Calculated properties

compound; space group; case; experiment; theory; remark; result
CoNi3Si8; Pm-3m; -0.75% uniaxial strain along [110]; -; LDA; -; "density of states within about 0.4 eV of the Fermi level 0.169 states/eV per atom; energy relative to the unstrained cell 0.518 meV/atom; uniaxial stress, positive in tension -1.708 GPa"
CoRh3Fe2Ga2; Fmmm; -; -; HSE06; -; "density of states within about 0.4 eV of the Fermi level 0.200 states/eV per atom; spin polarisation near the Fermi level 57.08 %; highest zone-centre vibration of the computed cell 283.3 cm⁻¹; largest spin moment on one atom 3.610 μB; energy of mixing from Co2FeGa and Rh2FeGa in the P4/mmm structure -20.80 meV/atom"
Ta2Mo2S7Se; P3m1; -; -; HSE06; -; density of states within about 0.4 eV of the Fermi level 0.365 states/eV per atom
In3NAsSb; Cm; -; -; WC; -; density of states within about 0.4 eV of the Fermi level 0.198 states/eV per atom
cubic Laves phase TiCo2; -; -; -; PBEsol+SOC; -; density of states within about 0.4 eV of the Fermi level 1.424 states/eV per atom
InSnBi; F-43m; -; -; LDA; doubtful; density of states within about 0.4 eV of the Fermi level 0.446 states/eV per atom
Hf3Rh2Cu; P4/mmm; -; -; vdW-DF-cx; -; density of states within about 0.4 eV of the Fermi level 0.767 states/eV per atom
Hf4ZrS9Te; P3m1; +1.5% uniaxial strain along [11-20]; -; optB88-vdW; -; "density of states within about 0.4 eV of the Fermi level 0.188 states/eV per atom; energy relative to the unstrained cell 1.911 meV/atom; uniaxial stress, positive in tension 1.836 GPa"
Ta3AlC2 MAX phase; -; +1% uniaxial strain parallel to [0001]; -; r²SCAN+SOC; -; "density of states within about 0.4 eV of the Fermi level 0.165 states/eV per atom; energy relative to the unstrained cell 1.372 meV/atom; uniaxial stress, positive in tension 3.405 GPa"
Au4MnCu; P2/m; -; -; HISS; -; "density of states within about 0.4 eV of the Fermi level 0.229 states/eV per atom; spin polarisation near the Fermi level -9.30 %; largest spin moment on one atom 4.609 μB"
WVMoCr; P4mm; -; -; HSE06; -; "density of states within about 0.4 eV of the Fermi level 0.442 states/eV per atom; energy of mixing from WMo2Cr and WV2Cr in the P4mm structure -48.04 meV/atom"
half-Heusler MgCuSb; F-43m; -; -; MN15-L; -; density of states within about 0.4 eV of the Fermi level 0.105 states/eV per atom
VCrTi2Ta2C6; C2; -; -; PBEsol+SOC; -; "density of states within about 0.4 eV of the Fermi level 0.452 states/eV per atom; largest spin moment on one atom 1.492 μB; largest orbital moment on one atom, in size 0.005 μB"
ZrPdAuAl; Imm2; -; -; HSE03; -; density of states within about 0.4 eV of the Fermi level 0.382 states/eV per atom
Cu3Au-type TiIr3; -; -; -; r2SCAN; -; density of states within about 0.4 eV of the Fermi level 0.698 states/eV per atom
TiTa2V3N6; P3m1; -; -; WC; -; density of states within about 0.4 eV of the Fermi level 0.350 states/eV per atom
TaRuN2; P321; -; -; r2SCAN; -; density of states within about 0.4 eV of the Fermi level 0.504 states/eV per atom
BaZn2P2; Fmmm; -; -; rev-vdW-DF2; -; density of states within about 0.4 eV of the Fermi level 0.330 states/eV per atom
Cs2NbF4; I4/mmm; lattice parameters set to Cs2VF4 values; -; r2SCAN; -; "density of states within about 0.4 eV of the Fermi level 0.696 states/eV per atom; highest zone-centre vibration of the computed cell 512.9 cm⁻¹"
Cu3Au-type Ni3Sn; -; -; -; PBEsol; -; density of states within about 0.4 eV of the Fermi level 0.836 states/eV per atom
NiAs-type IrSn; -; -; -; WC; -; density of states within about 0.4 eV of the Fermi level 0.455 states/eV per atom
Ba2Br5; Ibam; -; -; PBEsol; -; density of states within about 0.4 eV of the Fermi level 0.196 states/eV per atom
Lu2PdPtP2; Cm; -; -; SOGGA; -; density of states within about 0.4 eV of the Fermi level 0.381 states/eV per atom
W3Zn2CdIn6; Fmmm; lattice parameters set to W3Zn2CdAl6 values; -; HSE12; -; density of states within about 0.4 eV of the Fermi level 0.068 states/eV per atom
CrAl3; I4/mmm; -; -; PBEsol; -; "density of states within about 0.4 eV of the Fermi level 0.464 states/eV per atom; largest spin moment on one atom 1.798 μB"
TaNb2As5; Cmc2_1; -; -; PBEsol; -; density of states within about 0.4 eV of the Fermi level 0.505 states/eV per atom
Sc5FePo6; P-31m; -; -; HSE06; "not the ground state; doubtful: the cells may be in different spin or electronic states, so their differences needn't come from the stated change"; "density of states within about 0.4 eV of the Fermi level 0.360 states/eV per atom; spin polarisation near the Fermi level -9.14 %"
YIn3Sc4Te4; I4mm; -; -; LDA; -; density of states within about 0.4 eV of the Fermi level 0.928 states/eV per atom
HfNbSn2S4Se4; P-1; -; -; HSE12; -; density of states within about 0.4 eV of the Fermi level 0.153 states/eV per atom
La4AsPBr4; C2/m; -; -; HISS; -; density of states within about 0.4 eV of the Fermi level 0.263 states/eV per atom
AlB2-type MnB2; -; +1.5% uniaxial strain parallel to [1-100]; unstrained MnB2 (P6/mmm): ordered moment = 2.6 μB (powder, for Mn, neutron diffraction); LDA; -; "density of states within about 0.4 eV of the Fermi level 0.306 states/eV per atom; largest spin moment on one atom 2.206 μB"
Ge4Sn2SiC; Pm; -; -; LDA; -; "density of states within about 0.4 eV of the Fermi level 0.241 states/eV per atom; energy of mixing from Ge4Si3C and Ge4Sn3C in the Pm structure 70.18 meV/atom"